{"compound": "HTB-FeF3", "expt.": "FeF3 (R-3c): volume 12.98 Å³/atom (diffraction)", "method": "r2SCAN meta-GGA", "volume [Å³ per atom]": 14.8}